Calculated properties

PdSi9 [I-4m2] | r²SCAN | ρ_calc: 3.06 g/cm^3 | decomposition energy ΔEd (compound minus competing phases): 37 meV per atom | E_coh per atom: 4.68 eV atom⁻¹ | density of states at the Fermi level: 0.07 per eV per atom
diantimony trioxide [Pccn] | r²SCAN | B0: 24 GPa [experiment: bulk modulus = 40 GPa (orthorhombic beta (valentinite), powder, 300 K, synchrotron XRD in diamond anvil cell)]
CsCu6O8 [Immm] | r²SCAN | B0: 27 GPa
Pt5Si3 [Pbam] | r²SCAN | ρ_calc: 14.55 g/cm^3 | decomposition energy ΔEd (compound minus competing phases): 202 meV per atom | E_coh per atom: 5.85 eV atom⁻¹ | density of states at the Fermi level: 0.25 per eV per atom